Zr3Ta2C5 [P-6m2, No. 187] by DFT-PBEsol => volume 12 Å³ per atom
Sn4Mn6LuGe2 [P6/mmm, No. 191] by DFT-PBE => volume 16 Å³ per atom
TaBiSr2O6 [P4/mmm, No. 123] by SevenNet-0 (machine-learned potential) => volume 16 Å³ per atom
Mg4ZnO5 [R-3m], -0.5% uniaxial strain along [0001] by rigid-ion Morse (force field) => volume 9 Å³ per atom
ordered PtSe1.25Te0.75 [P3m1, No. 156] by PBE+D3(BJ) => volume 21 Å³ per atom
Ag3LiPt2H4 [C2, No. 5] by PET-OMat-S (machine-learned potential) => volume 12 Å³ per atom
FeMgO3 [R-3, No. 148] by DFT-PBE => volume 10 Å³ per atom
Mg2CdHg3O6 [R3], +2% biaxial strain in the (0001) plane by r2SCAN+rVV10 => volume 15 Å³ per atom
Sn3SSe2 [Immm] by DFT-PBE => volume 27 Å³ per atom
shandite Pb2Ni3S2 by DFT (LDA) => volume 17 Å³ per atom; vs lab value: volume = 17.51 Å³/atom (diffraction)
FePtPdNi [Pmmm], +2.4% biaxial strain in the (100) plane by DFT-PBEsol => volume 13 Å³ per atom
ordered Mg0.375Cd0.375Zn0.25O [Pmm2, No. 25], (001) in-plane biaxial strain of +1.5% by DFT-PBE => volume 12 Å³ per atom